DFT results

Task: estimate the SevenNet-l3i5 (machine-learned potential) result for CuNb₅ [P4/mmm] (remark: without LO-TO splitting).
Answer: highest zone-center phonon frequency 186 cm-1

Task: estimate the GW (G0W0@r2SCAN) result for GaInLi₂Se₄ [I4̄2m].
Answer: calculated smallest direct gap 2.110 eV

Task: estimate the DFT-r2SCAN result for ordered Hf₀.₂₅Zr₀.₇₅O₂ [I4̄2m] ((100) plane strained biaxially by -0.75%).
Answer: calculated band gap 4.66 eV

Q: What does PET-OMat-S (machine-learned potential) give for CCsFO₃Sr [P6̄m2] ((112̄0) plane strained biaxially by -1%)?
A: The volume is 18.0 Å³/atom.

Task: estimate the DFT-r2SCAN result for WSi7C8 [P3m1].
Answer: density of states within about 0.4 eV of the Fermi level 0.116 states/eV per atom

Q: What does PET-OMAD-S (machine-learned potential) give for Ag5Sn4 [I4/mmm]?
A: The formation energy is 0.05 eV/atom.

Task: estimate the DFT (LDA) result for Cr₂InMo₃V₆ [Immm].
Answer: density of states within about 0.4 eV of the Fermi level 0.845 states/eV per atom

Q: What does DFT-r2SCAN give for CuNiSbS3 [P212121] (+1% biaxial strain in the (001) plane)?
A: The mean electron effective mass is 0.57 m_e.

Task: estimate the DFT-PBEsol result for ordered CdS₀.₅Se₀.₅ [P3m1] (strained +2.25% in shear between [112̄0] and [11̄00]).
Answer: mean electron effective mass 0.08 m_e

Task: estimate the mBJ result for anti-B-sesquioxide-type Mg3N2 [C2/m].
Answer: mean electron effective mass 0.26 m_e

Task: estimate the DFT-r2SCAN result for cubic SiV₃ (uniaxial strain ε = -0.75% along [111]).
Answer: calculated band gap 0.00 eV
As measured, unstrained SiV3 (Pm-3n) has a band gap of 0 eV (a metal, no gap).

Q: What does DFT (LDA) give for Ni2B3 [P63/mmc]?
A: The density of states within about 0.2 eV of the Fermi level is 0.392 states/eV per atom.